DFT results

| Crystal | Space group | Theory | Result | experiment |
|---|---|---|---|---|
| YInN2 | P4/mmm | PET-MAD-S 1.6 (machine-learned potential) | elastic stiffness coefficient c44 105.0 GPa; Poisson's ratio (Hill) 0.228; isotropic aggregate VP 6.592 km s⁻¹; polycrystalline shear wave velocity 3.913 km s⁻¹; elastic-constant Debye temperature TD 538.5 K | - |
| CaAl2ZrO6 | P4/mmm | MACE-MPA-0+D3(BJ) (machine-learned potential) | elastic stiffness coefficient c44 140.3 GPa | - |
| CrMnAs2 | P-3m1 | SevenNet-l3i5 (machine-learned potential) | elastic stiffness coefficient c44 69.51 GPa; Poisson's ratio (Hill) 0.286; isotropic aggregate VP 5.062 km s⁻¹; polycrystalline shear wave velocity 2.769 km s⁻¹; elastic-constant Debye temperature TD 362.4 K | - |
| SrHgF3 | R3c | PET-MAD-S 1.6 (machine-learned potential) | elastic stiffness coefficient c44 14.39 GPa | - |
| AlVGe2 | R3m | PET-MAD-S 1.6 (machine-learned potential) | elastic stiffness coefficient c44 13.02 GPa; Poisson's ratio (Hill) 0.423; isotropic aggregate VP 4.011 km s⁻¹; polycrystalline shear wave velocity 1.461 km s⁻¹; elastic-constant Debye temperature TD 185.9 K | - |
| Mn3Co2O5 | R-3m | CHGNet 0.3.0 (machine-learned potential) | elastic stiffness coefficient c44 29.50 GPa; Poisson's ratio (Hill) 0.378; isotropic aggregate VP 5.339 km s⁻¹; polycrystalline shear wave velocity 2.362 km s⁻¹; elastic-constant Debye temperature TD 360.0 K | - |
| InGaAlAs3 | P3m1 | PET-OMat-S (machine-learned potential) | elastic stiffness coefficient c44 28.35 GPa; Poisson's ratio (Hill) 0.264; empirically estimated Vickers hardness 4.815 GPa; isotropic aggregate VP 4.591 km s⁻¹; polycrystalline shear wave velocity 2.601 km s⁻¹; elastic-constant Debye temperature TD 292.1 K | - |
| Ca8Sb4OH2 | I4/mmm | MACE-MPA-0 (machine-learned potential) | elastic stiffness coefficient c44 24.20 GPa | - |
| Sr2ZrPbO6 | P4/m | MACE-MPA-0 (machine-learned potential) | elastic stiffness coefficient c44 69.60 GPa; Poisson's ratio (Hill) 0.270; isotropic aggregate VP 5.839 km s⁻¹; polycrystalline shear wave velocity 3.279 km s⁻¹; elastic-constant Debye temperature TD 441.6 K | - |
| NbWAl10 | P312 | MACE-MPA-0 (machine-learned potential) | elastic stiffness coefficient c44 80.01 GPa; Poisson's ratio (Hill) 0.266; isotropic aggregate VP 7.120 km s⁻¹; polycrystalline shear wave velocity 4.022 km s⁻¹; elastic-constant Debye temperature TD 535.0 K | - |
| Sc4C3 | R-3m | PET-OMat-S (machine-learned potential) | elastic stiffness coefficient c44 53.81 GPa; Poisson's ratio (Hill) 0.346; isotropic aggregate VP 7.344 km s⁻¹; polycrystalline shear wave velocity 3.565 km s⁻¹; elastic-constant Debye temperature TD 472.3 K | - |
| Mn5Pt3Ni2 | P4/mmm | PET-OMat-S (machine-learned potential) | elastic stiffness coefficient c44 92.91 GPa; Poisson's ratio (Hill) 0.318; isotropic aggregate VP 4.429 km s⁻¹; polycrystalline shear wave velocity 2.289 km s⁻¹; elastic-constant Debye temperature TD 317.3 K | - |
| ScCo4Al8 | I4/mmm | PET-OMat-S (machine-learned potential) | elastic stiffness coefficient c44 60.58 GPa | - |
| InAlP2 | P-4m2 | GFN1-xTB (tight binding) | elastic stiffness coefficient c44 36.49 GPa; Poisson's ratio (Hill) 0.321; empirically estimated Vickers hardness 4.268 GPa; isotropic aggregate VP 5.490 km s⁻¹; polycrystalline shear wave velocity 2.817 km s⁻¹; elastic-constant Debye temperature TD 326.8 K | - |
| ZnIr | Pm-3m | DFT (LDA) | elastic stiffness coefficient c44 158.0 GPa; Poisson's ratio (Hill) 0.326; isotropic aggregate VP 5.001 km s⁻¹; polycrystalline shear wave velocity 2.542 km s⁻¹; elastic-constant Debye temperature TD 359.8 K | - |
| Hf3Si3N8 | R3 | MACE-MPA-0+D3(BJ) (machine-learned potential) | elastic stiffness coefficient c44 76.25 GPa; Poisson's ratio (Hill) 0.289; isotropic aggregate VP 6.038 km s⁻¹; polycrystalline shear wave velocity 3.289 km s⁻¹; elastic-constant Debye temperature TD 486.4 K | - |
| L12 Cu3Al | - | DFT-PBEsol | elastic stiffness coefficient c44 100.6 GPa; Poisson's ratio (Hill) 0.348 | - |
| VCoSi | F-43m | AM05 | elastic stiffness coefficient c44 109.3 GPa | - |
| InGaAl2N4 | P-42m | SevenNet-l3i5+D3(BJ) (machine-learned potential) | elastic stiffness coefficient c44 126.2 GPa | - |
| TaSiC2 | R3m | PET-OMAD-S (machine-learned potential) | elastic stiffness coefficient c44 56.15 GPa | - |
| Cd4Hg2SeS5 | P3m1 | MACE-MPA-0+D3(BJ) (machine-learned potential) | elastic stiffness coefficient c44 10.06 GPa; Poisson's ratio (Hill) 0.396; isotropic aggregate VP 3.474 km s⁻¹; polycrystalline shear wave velocity 1.442 km s⁻¹; elastic-constant Debye temperature TD 163.6 K | - |
| InGa4ScN6 | P3m1 | MACE-MPA-0 (machine-learned potential) | elastic stiffness coefficient c44 33.44 GPa | - |
| Mo | Im-3m | DFT (LDA) | elastic stiffness coefficient c44 107.5 GPa; Poisson's ratio (Hill) 0.309; isotropic aggregate VP 6.628 km s⁻¹; polycrystalline shear wave velocity 3.482 km s⁻¹; elastic-constant Debye temperature TD 468.9 K | C44 = 110 GPa (bcc, single crystal, 298 K), Poisson's ratio = 0.3, longitudinal speed of sound = 6250 m/s (bcc), transverse speed of sound = 3350 m/s (bcc), Debye temperature = 450 K (compiled low-temperature limit) |
| CuAu-ordered Ga2PAs | P-4m2 | DFT-PBEsol | elastic stiffness coefficient c44 58.11 GPa; Poisson's ratio (Hill) 0.256; empirically estimated Vickers hardness 6.932 GPa; isotropic aggregate VP 5.468 km s⁻¹; polycrystalline shear wave velocity 3.133 km s⁻¹; elastic-constant Debye temperature TD 371.1 K | - |